DFT results

Task: estimate the DFT-PBEsol result for NaMgAs [P4/nmm] (+1% isotropic strain within the (001) plane).
Answer: unit-cell parameter a 4.420 angstrom, c-axis lattice parameter 7.075 angstrom, mass density 2.937 g/cc, avg. NN distance rNN 2.777 angstrom, min. Na–1NN distance 2.952 angstrom and maximum first-shell bond length around sodium 3.654 angstrom
Experiment gives unstrained NaMgAs (P4/nmm) a = 4.417, c = 7.13 Å (diffraction).

Q: What does DFT-r2SCAN give for LiAlSi [F-43m] (at 7.5 GPa)?
A: The unit-cell parameter a is 5.728 angstrom, the mass density is 2.191 g/cc, the avg. NN distance rNN is 2.480 angstrom, the min. Si–1NN distance is 2.480 angstrom, the maximum first-shell bond length around silicon is 2.480 angstrom and the volume change is -8.954 %.
Experiment gives LiAlSi (MgAgAs type, F-43m) at ambient pressure a = 5.922 Å.

Q: What does DFT-PBEsol give for 2H-LiNbS2 (at 3 GPa)?
A: The unit-cell parameter a is 3.301 angstrom, the c-axis lattice parameter is 12.60 angstrom, the mass density is 4.580 g/cc, the avg. NN distance rNN is 2.469 angstrom, the min. Nb–1NN distance is 2.466 angstrom and the maximum first-shell bond length around niobium is 2.466 angstrom.
Experimentally, LiNbS2 (P63/mmc) at ambient pressure has a = 3.331, c = 12.9 Å (diffraction).

Q: What does DFT-PBEsol give for gamma TiAl?
A: The unit-cell parameter a is 2.795 angstrom, the c-axis lattice parameter is 4.040 angstrom, the mass density is 3.938 g/cc and the avg. NN distance rNN is 2.795 angstrom.
Measurements on TiAl (tetragonal P4/mmm) find a = 2.831, c = 4.067 Å (phase in multiphase Ta-doped Ti-Al alloy, XRD Rietveld refinement). Measurements on TiAl (γ, tetragonal, P4/mmm) find a density of 3.84 g/cm³.

Q: What does DFT-PBEsol give for rock-salt CaS?
A: The unit-cell parameter a is 5.641 angstrom, the mass density is 2.670 g/cc, the avg. NN distance rNN is 2.820 angstrom, the min. Ca–1NN distance is 2.820 angstrom and the maximum first-shell bond length around calcium is 2.820 angstrom.
Experimentally, CaS (Fm-3m) has a = 5.68 Å (NaCl type, 298 K) and a density of 2.58 g/cm³ (oldhamite, cubic).

Q: What does DFT-r2SCAN give for ScPt2In [Fm-3m]?
A: The unit-cell parameter a is 6.556 angstrom, the mass density is 12.96 g/cc and the avg. NN distance rNN is 2.839 angstrom.

Task: estimate the DFT-PBEsol result for Al2PSb [P-4m2] (uniaxial strain ε = -1.2% along [110]).
Answer: unit-cell parameter a 4.091 angstrom, c-axis lattice parameter 5.848 angstrom, mass density 3.508 g/cc, avg. NN distance rNN 2.469 angstrom, min. P–1NN distance 2.421 angstrom and maximum first-shell bond length around phosphorus 2.421 angstrom

Q: What does DFT-PBEsol give for Ca3BN3 [P4/mmm] (-2.4% isotropic strain within the (001) plane)?
A: The unit-cell parameter a is 3.435 angstrom, the c-axis lattice parameter is 8.196 angstrom, the mass density is 2.972 g/cc, the avg. NN distance rNN is 1.895 angstrom, the min. N–1NN distance is 1.351 angstrom and the maximum first-shell bond length around nitrogen is 2.429 angstrom.
Experiment gives unstrained Ca3BN3 (P4/mmm) a = 3.549, c = 8.214 Å (diffraction).

Task: estimate the DFT-PBEsol result for zinc-blende CdS [F-43m] (at 0.5 GPa).
Answer: unit-cell parameter a 5.802 angstrom, mass density 4.913 g/cc, avg. NN distance rNN 2.512 angstrom, min. S–1NN distance 2.512 angstrom, maximum first-shell bond length around sulfur 2.512 angstrom and volume change -0.769 %
Experimentally, CdS (hawleyite, F-43m) at ambient pressure has a density of 4.87 g/cm³ (calculated from X-ray cell). Experimentally, CdS (sphalerite, F-43m) at ambient pressure has a = 5.8 Å.

Task: estimate the DFT-PBEsol result for KLaS2 [R-3m].
Answer: unit-cell parameter a 4.242 angstrom, c-axis lattice parameter 21.70 angstrom, mass density 3.567 g/cc and avg. NN distance rNN 2.966 angstrom
As measured, it has a = 4.264 Å (α-NaFeO2 type, X-ray diffraction).

Task: estimate the DFT-r2SCAN result for Li3Sb [Fm-3m].
Answer: unit-cell parameter a 6.532 angstrom, mass density 3.398 g/cc and avg. NN distance rNN 2.828 angstrom
As measured, Li3Sb (Fm-3m) has a = 6.559 Å (β, cubic, high-temperature phase) and a density of 3.34 g/cm³ (β, X-ray density).

Task: estimate the DFT-PBEsol result for BN [F-43m].
Answer: unit-cell parameter a 3.608 angstrom, mass density 3.511 g/cc, avg. NN distance rNN 1.562 angstrom and average distance d_avg from B to the 4 nearest atoms 1.562 angstrom
Experiment gives BN (F-43m) a = 3.62 Å (cubic) and a density of 3.43 g/cm³ (cubic (cBN), 293 K).

Task: estimate the DFT-PBEsol result for galena (PbS) (at 2 GPa).
Answer: unit-cell parameter a 5.842 angstrom, mass density 7.971 g/cc, avg. NN distance rNN 2.921 angstrom, min. S–1NN distance 2.921 angstrom, maximum first-shell bond length around sulfur 2.921 angstrom and volume change -3.061 %
In the lab, PbS (FCC, Fm-3m) at ambient pressure shows a = 5.9 Å. In the lab, PbS (cubic, Fm-3m) at ambient pressure shows a density of 7500 kg/m³ (299 K).

Task: estimate the DFT-PBEsol result for wurtzite ZnS [P63mc].
Answer: unit-cell parameter a 3.781 angstrom, c-axis lattice parameter 6.206 angstrom, mass density 4.212 g/cc, avg. NN distance rNN 2.318 angstrom, min. Zn–1NN distance 2.318 angstrom and maximum first-shell bond length around zinc 2.322 angstrom
When ZnS (P63mc) is measured, a = 3.82, c = 6.238 Å (wurtzite) and the density is 4.09 g/cm³ (wurtzite 2H, X-ray density).

Q: What does DFT-PBEsol give for RuIrAgCu [P3m1]?
A: The unit-cell parameter a is 2.702 angstrom, the c-axis lattice parameter is 8.842 angstrom, the mass density is 13.81 g/cc and the avg. NN distance rNN is 2.628 angstrom.

Q: What does DFT-PBEsol give for Sc2InN3 [P-3m1]?
A: The unit-cell parameter a is 3.219 angstrom, the c-axis lattice parameter is 7.771 angstrom, the mass density is 5.877 g/cc and the avg. NN distance rNN is 2.246 angstrom.